Simulation summary

At the GW (G0W0 from PBEsol) level, Nb₂ScYO₈ (space group P1, no. 1) (-1.5% [010] uniaxial strain, lateral dimensions fixed) shows a calculated minimum direct band gap of 4.371 eV.

At the LDA level, MgZnTe2 (space group P3m1) shows a calculated minimum direct band gap of 1.266 eV.

According to r²SCAN, Ba2HfS4 (space group I4/mmm) (+1.5% biaxial strain in the (100) plane) has a calculated minimum direct band gap of 1.213 eV.

According to PBE, BiSn₂Sb₃Te₈ (space group Cm, no. 8) (+0.75% biaxial strain parallel to (100)) has a calculated minimum direct band gap of 0.166 eV.

At the GW (G0W0 from PBE) level, TiHfSrPbO₆ (space group Pmm2, no. 25) shows a calculated minimum direct band gap of 4.518 eV.

Experimentally, unstrained PtYSb (F-43m) has a band gap of 0.16 eV (high-temperature resistivity). At the r2SCAN+SOC level, PtYSb (space group F4̄3m, no. 216) (-1% biaxial strain parallel to (001)) shows a calculated minimum direct band gap of 0.327 eV.

In the lab, MgO (Fm-3m) shows a band gap of 8.0 eV (probably optical gap). According to GW (G0W0 from LDA), wurtzite MgO (space group P6₃mc, no. 186) has a calculated minimum direct band gap of 5.794 eV.

According to optB88-vdW, ordered Hf₀.₅Ti₀.₅O₂ (space group P4̄2₁m, no. 113) has a calculated minimum direct band gap of 2.378 eV.